NiMoO4 (C2/m): calculated and measured properties

Formation energy: calculated: r2SCAN+U -1.736 eV/atom | lab: -251.3 kcal/mol, or -1.816 eV/atom (formation enthalpy, 298 K)
Direct gap: calculated: r2SCAN+U 3.64 eV | lab: 2.99 eV (smallest direct gap, single crystal, 295 K, optical absorption)
Band gap: calculated: r2SCAN+U 3.35 eV | lab: 2.35 eV (monoclinic alpha-NiMoO4, powder, UV-Vis absorption); 2.81 eV (optical gap, powder, UV-Vis diffuse reflectance); 2.0 eV